Measurements on YTaN2O (alloy, Pnma) find a band gap of 2.1 eV (diffuse reflectance). Calculations on YTaN2O in No. 99 with HSE06 yield a calculated E_g (direct) of 2.645 eV.
With PBEsol, we obtain for KTmO2 in R-3m a magnetization M of 0.50 μ_B/atom.
Experiment gives C10H10Cl2HgN6O2 (P-1) a volume of 11.54 Å³/atom (298 K, diffraction). Calculations on C10H10Cl2HgN6O2 in No. 2 with rVV10 yield a volume of 10.9 Å^3/atom.
With HSE06, we obtain for TiZr2C2 in Immm (+3% biaxial strain in the (001) plane, other dimensions held) a density of electronic states g(E) within roughly 0.2 eV on either side of the Fermi level of 0.410 states/eV per atom, a total energy per atom referenced to zero strain of 34.91 meV per atom and a mean in-plane stress (negative in compression) of 12.21 GPa.
With SevenNet-l3i5 (machine-learned potential), we obtain for nine-layer rhombohedral BaRuO3 (+0.75% uniaxial strain along [1-100]) a total energy per atom referenced to zero strain of 0.295 meV per atom and a tension-positive uniaxial stress of 0.873 GPa.
Calculations on Ba3CdO4 in No. 65 with HSE06 yield a mass density of 6.233 g/cc, a unit-cell edge length b of 10.23 Å, a c-axis lattice parameter of 3.960 Å and an average Cd-site bond length (6 nearest neighbors) of 2.665 Å.
With SevenNet-0 (machine-learned potential), we obtain for TiMoNi4Ag2 in No. 115 (remark: without LO-TO splitting) a top zone-centre optical mode of 231 cm⁻¹.
Calculations on Ag2CdSiSe2Te2 in No. 7 with sX-LDA (remark: doubtful: it includes the strain energy of another functional's geometry) yield an energy per atom referenced to the Fmm2 atomic arrangement of -8.045 meV per atom.